DFT results

1. C14 ZrMn2 (P63/mmc): PET-OMat-S (machine-learned potential) energy of formation -0.24 eV per atom [expt.: formation enthalpy -74.1 kJ/mol, or -0.256 eV/atom (powder, high-temperature direct synthesis calorimetry)]
2. orthorhombic B2 C2 Co1 Sc3 (Imm2, no. 44), -0.5% biaxial strain parallel to (010): PBEsol density of states within about 0.2 eV of the Fermi level 0.644 states/eV per atom, energy relative to the unstrained cell 0.464 meV/atom, mean in-plane stress, positive in tension -1.278 GPa
3. 1T-VTe2 (P-3m1): vdW-DF-C09 net moment 0.34 μB per atom
4. E-phase TiNiSi, -2% biaxial strain parallel to (001): PBEsol volume 12.5 Å³ per atom [expt.: unstrained TiNiSi (Pnma): volume 13.19 Å³/atom (diffraction)]
5. orthorhombic La3 Ni2 O8 Sr1 (Amm2, no. 38): PBE+U lattice constant a 5.452 Å, lattice constant b 5.437 Å, lattice constant c 12.72 Å
6. orthorhombic Fe2 Na3 O4 (Cmcm, no. 63): PBE+U largest spin moment on one atom 3.700 μB
7. hexagonal Re1 S2 Te2 W1 (P-6m2, no. 187): PBE+D3(BJ) volume 20.8 Å³ per atom
8. monoclinic C5 Ti3 W3 (Cm, no. 8), (001) in-plane biaxial strain of +2.4%, no out-of-plane cell relaxation: PBEsol mean distance to the nearest neighbour 2.074 Å, shortest distance from C to its first shell of neighbours 2.025 Å, longest distance from C to its first shell of neighbours 2.239 Å
9. tetragonal Ag1 Cs2 I6 Sb1 (P4/mmm, no. 123), uniaxial strain ∥ [110]: -0.75%: MACE-MPA-0 (machine-learned potential) energy relative to the unstrained cell 0.147 meV/atom, uniaxial stress, positive in tension -0.137 GPa
10. trigonal Hf2 O9 Pb3 Zr1 (P-3m1, no. 164): PBE (remark: without LO-TO splitting) top optical phonon 804 cm⁻¹
11. cubic Na2 O1 (Pn-3m, no. 224), lattice fixed to that of Ag2O: PET-OMat-S (machine-learned potential) lowest optical phonon at the zone centre (negative if imaginary) -118.2 cm⁻¹
12. hcp Cu (P63/mmc), +1.6% biaxial strain in the (0001) plane, other dimensions held: PBEsol (remark: without LO-TO splitting) top optical phonon 248 cm⁻¹
13. trigonal Mg2 O3 Zn1 (P3m1, no. 156), (0001) in-plane biaxial strain of -2.4%, no out-of-plane cell relaxation: r2SCAN mean distance to the nearest neighbour 1.937 Å, shortest distance from Zn to its first shell of neighbours 1.950 Å, longest distance from Zn to its first shell of neighbours 1.960 Å
14. β-Ge3N4 (P63/m): PBEsol mean electron mass 0.24 electron masses
15. trigonal As1 Ga3 Sb2 (P3m1, no. 156): LDA (remark: doubtful) density of states within about 0.2 eV of the Fermi level 0.029 states/eV per atom
16. trigonal Cr1 Mn1 P2 (P-3m1, no. 164): r2SCAN (remark: doubtful) net moment 0.22 μB per atom
17. cubic Ag3 As1 O4 (P-43n, no. 218): MACE-MPA-0 (machine-learned potential) volume 15.3 Å³ per atom [expt.: volume 14.31 Å³/atom (diffraction)]
18. tetragonal ordered Ge0.5Si2.5N4 (I-4, no. 82), +3% biaxial strain parallel to (001): HSE06@PBE calculated band gap 4.81 eV
19. ScCd4 (I4/m), -2% uniaxial strain along [001]: MACE-MPA-0 (machine-learned potential) energy relative to the unstrained cell 1.020 meV/atom, uniaxial stress, positive in tension -0.700 GPa
20. monoclinic Cu1 Zr1 (Cm, no. 8), -2.4% biaxial strain parallel to (100): MACE-MPA-0 (machine-learned potential) volume 17.6 Å³ per atom
21. Pb2HfSnO6 (P4mm): MACE-MPA-0 (machine-learned potential) (remark: without LO-TO splitting) top optical phonon 694 cm⁻¹
22. tetragonal Nb1 P1 S4 (I-4, no. 82), -2% biaxial strain parallel to (001): PBE lowest optical phonon at the zone centre (negative if imaginary) 97.45 cm⁻¹
23. monoclinic Nb1 O5 Ta1 (P2/m, no. 10): PBEsol lattice constant a 6.194 Å, lattice constant b 3.783 Å, lattice constant c 7.330 Å, density 6.842 g/cm³, mean distance to the nearest neighbour 1.950 Å, β of the conventional cell 90.35 °
24. orthorhombic Zn (Fmmm, no. 69): PBEsol volume 14.6 Å³ per atom [expt.: Zn (P63/mmc): volume 15.21 Å³/atom (diffraction)]